Calculations on the lanthanum indium selenide La3InSe6 (No. 36) with DD-r²SCANH with spin-orbit coupling yield a calculated band gap E_g of 2.83 eV.

With HSE06, we obtain for wülfingite (Zn(OH)2) a calculated band gap E_g of 4.91 eV.

Calculations on TlZn3GaO6 (R3m) with HSE06 yield a calculated band gap E_g of 2.03 eV.

Calculations on the manganese rhodium germanide MnRhGe (No. 46) with r2SCAN yield a calculated band gap E_g of 0.00 eV.

With G0W0 with spin-orbit coupling, we obtain for InGeTe3 (No. 162) a calculated band gap E_g of 0.92 eV.

With HSE06+D3, we obtain for the lithium lead chloride LiPbCl3 (No. 36) a calculated band gap E_g of 4.60 eV.

Calculations on LiScSi2O6 clinopyroxene (No. 15) with GW (G0W0 from r²SCAN) yield a calculated band gap E_g of 8.87 eV.

With HSE06, we obtain for Cu2InAlS4 (I-4) a calculated band gap E_g of 2.08 eV.

With r2SCAN, we obtain for Bi12OsO20 (I23) a calculated band gap E_g of 0.73 eV.

Calculations on the yttrium gallium telluride YGaTe2 (No. 11) with HSE06 yield a calculated band gap E_g of 1.30 eV.

With HSE06, we obtain for BaCuScTe3 (Cmcm) a calculated band gap E_g of 0.90 eV.

Measurements on Zn0.75Mg0.25S (alloy, P63mc) find a band gap of 3.95 eV (film, 300 K, optical transmission). With G0W0 with spin-orbit coupling, we obtain for MgZn3S4 (P-43m) a calculated band gap E_g of 4.00 eV.

With TASK, we obtain for the lithium zirconium nitride Li2ZrN2 (No. 164) a calculated band gap E_g of 2.57 eV.

Calculations on the mercury cadmium telluride HgCd2Te3 (No. 44) with HSE06+D3 yield a calculated band gap E_g of 1.12 eV.

In experiments on Lu2O3 (cubic, Ia-3), the band gap is 5.8 eV. With HSE06, we obtain for monoclinic Lu2O3 (C2/m) a calculated band gap E_g of 5.72 eV.

Calculations on the scandium zirconium oxide Sc2Zr5O13 (No. 146) with DD-r²SCANH with spin-orbit coupling yield a calculated band gap E_g of 6.15 eV.

With HSE06, we obtain for the lead copper iron selenide PbCu2FeSe4 (No. 121) a calculated band gap E_g of 0.00 eV.

With HSE06, we obtain for the barium gallium selenide BaGa2Se4 (No. 1) a calculated band gap E_g of 3.10 eV.

With r2SCAN, we obtain for Mg14CdBi intermetallic (No. 187) a calculated band gap E_g of 0.00 eV.

Calculations on the cesium beryllium fluoride CsBeF3 (No. 62) with HSE06+D3 yield a calculated band gap E_g of 9.01 eV.

Experimentally, NaVO3 (C2/c) has a band gap of 3.1 eV (powder, 295 K, diffuse reflectance). Calculations on β-NaVO3 (Pnma) with HSE06 yield a calculated band gap E_g of 4.65 eV.

Calculations on InSbTe (Pnma) with HSE06 yield a calculated band gap E_g of 1.02 eV.

With HSE06, we obtain for Mg7Si8O22(O2) (No. 12) a calculated band gap E_g of 5.68 eV.

Calculations on Bi3O2S3 (I4/mmm) with HSEsol yield a calculated band gap E_g of 0.77 eV.